{"formula": "In3Se", "sg": "R-3m", "case": "S-for-Se substitution (SSe), 1 of 7 replaced", "xc": "PBEsol+D3(BJ)", "electronic density of states near the Fermi level (within about 0.4 eV) [states/eV per atom]": 0.397}
{"formula": "Y6PdCu5(010) surface", "sg": "Cmmm", "case": "d_slab = 14.6 Å", "xc": "DFT-PBEsol", "surface energy per unit area [J m⁻²]": 1.19}
{"formula": "Hf4TaSe10", "sg": "P-1", "case": "Nb-for-Hf substitution (NbHf) (site 1 of 2), 1 of 8 replaced", "xc": "rVV10", "electronic density of states near the Fermi level (within about 0.4 eV) [states/eV per atom]": 0.349}
{"formula": "Au3Ag3Ga(10-11) surface", "sg": "P63/m", "case": "d_slab = 7.6 Å", "xc": "DFT-r2SCAN", "work function φ [eV]": 4.62}
{"formula": "rock-salt MgSe", "sg": "Fm-3m", "xc": "DFT-HSE06", "computed E_gap [eV]": 2.66, "measured": "MgSe (zinc blende, F-43m): band gap = 4.05 eV (300 K)"}
{"formula": "SnGe4SiN8", "sg": "F-43m", "xc": "DFT-HSE06", "computed widest gap in the density of states around EF [eV]": 3.305, "computed energy of the lowest unoccupied state relative to the highest occupied state [eV]": 3.305}
{"formula": "MgGa(001) surface", "sg": "Cmcm", "case": "d_slab = 10.3 Å", "xc": "PET-MAD-S 1.6 (machine-learned potential)", "surface energy per unit area [J m⁻²]": 0.98}
{"formula": "NiPt", "sg": "C2/m", "xc": "DFT-HSE06", "electronic density of states near the Fermi level (within about 0.4 eV) [states/eV per atom]": 0.382, "electron spin polarization in an energy window around EF [%]": -34.17, "maximum atom-resolved spin moment [μB]": 1.207, "measured": "Ni0.5Pt0.5 (alloy, Fm-3m): ordered moment = 0.28 μB (for Ni, magnetic diffuse neutron scattering)"}